Calculated properties

According to r2SCAN+D3(BJ), NbS2 (P63/mmc) has an average volume per atom of 19.1 A^3/atom.
According to DFT-r2SCAN, CaMg2Al2Se6 (P1) (remark: doubtful: the cell and its end members may not have kept one structure) has an energy relative to the composition-weighted average of Mg3Al2Se6 and Ca3Al2Se6 in their R3 forms of 18.57 meV/atom.
According to LAK, ScRhCuZn (F-43m) has an average volume per atom of 15.5 A^3/atom.
At the DFT-HSE06 level, tetragonal copper nitroprusside (FeCuC5N6O) ((001)-plane biaxial strain: +1.2%) shows a calculated bandgap energy of 4.03 eV.
According to GFN1-xTB (tight binding), zinc-blende SnGe has a mixing energy relative to Ge and Sn in the Fd-3m structure of -189.4 meV/atom.
According to DFT-HSE06, BaPb2SrO4 (Cmmm) has a mean interatomic distance between lead and its 6 nearest neighbouring atoms of 2.636 Å.
At the DFT-PBEsol level, Ta2Mn2Ir3Rh (Fmmm) (remark: doubtful: it relaxed to a cell whose proportions differ from the given one's by over 8%) shows a magnetization M of 0.48 μB per atom.
At the BEEF-vdW level, Pb3CdTe4 (Cmmm) shows a calculated bandgap energy of 0.00 eV.
At the DFT-PBEsol level, CoNi3Ag2 (P2/m) shows a ΔH_f of 0.25 eV per atom.
According to DFT-PBEsol, In2SeCl4 (I4/mmm) has a ΔH_f of -0.58 eV per atom.
At the DFT-r2SCAN level, barium orthostannate (Pbam) shows a direction-averaged hole mass m_h (harmonic mean) of 1.813 m0.
According to DFT-r2SCAN, Zr3RhAl3Ge2 (P-62m) has a DOS within ~0.2 eV of E_F of 0.660 states/eV per atom.
According to r2SCAN+D3(BJ), InAl4P5 (I-4m2) has a direction-averaged hole mass m_h (harmonic mean) of 0.363 m0.
At the DFT-r2SCAN level, Zn4S3Se (P-4m2) (external pressure of 4 GPa) shows a minimum optical phonon frequency ω_min at the Γ point (imaginary modes negative) of 65.35 1/cm, an average ε_∞ of 5.671, an isotropically averaged refractive index n(λ → ∞) of 2.381 and an extraordinary minus ordinary refractive index of -0.003.
At the DFT-HSE06 level, V7Ir (I4/mmm) shows a DOS within ~0.2 eV of E_F of 0.655 states/eV per atom.
At the DFT-PBEsol level, ZnLa2 (C2/c) shows a ΔH_f of -0.12 eV per atom.
According to PET-OMat-S (machine-learned potential), Mn2AlSi (I4mm) has an elastic stiffness coefficient c44 of 61.08 GPa, a ν_VRH of 0.269, a speed of sound (longitudinal, polycrystalline) of 7.157 km s⁻¹, a transverse wave speed c_T in a polycrystalline solid of 4.026 km s⁻¹ and a Debye temperature from elastic constants of 567.4 K.
At the rVV10 level, VTiS3Se (P3m1) shows an elastic stiffness coefficient c13 of 15.40 GPa, an elastic stiffness coefficient c33 of 48.45 GPa, an elastic stiffness coefficient c44 of 14.03 GPa, a maximum spin magnetic moment on a single atom of 0.941 μB and a ν_VRH of 0.230.
According to DFT-HSE06, La2SnSi3Sb2 (Fmmm) has a DOS within ~0.4 eV of E_F of 0.501 states/eV per atom, a Hill shear modulus of 30.32 GPa, a VRH Young's modulus of 79.04 GPa, a highest Γ-point phonon frequency of the simulation cell of 218.1 1/cm, a ν_VRH of 0.303 and a speed of sound (longitudinal, polycrystalline) of 4.125 km s⁻¹.
At the HSEsol level, Y2Co4AlGa3 (Amm2) (cell parameters taken from Y2Rh4AlGa3) shows a DOS within ~0.2 eV of E_F of 0.358 states/eV per atom.
According to DFT (LDA), Ag2Si (P4/nmm) has an average volume per atom of 16.3 A^3/atom.
At the r2SCAN+D3(BJ)-ATM level, beta-gallium(II) sulfide (P6_3/mmc) shows a calculated minimum vertical band gap of 2.238 eV. In experiments on it, the smallest direct gap is 3.05 eV.
At the DFT-r2SCAN level, SnIn2GeN4 (I-42m) shows a DOS within ~0.2 eV of E_F of 0.098 states/eV per atom.
According to CAM-B3LYP, Na4H2O2BrCl (Pm) (-2% uniaxial deformation along [010]) (remark: without LO-TO splitting) has a highest-frequency Γ mode without LO–TO splitting of 3824 1/cm.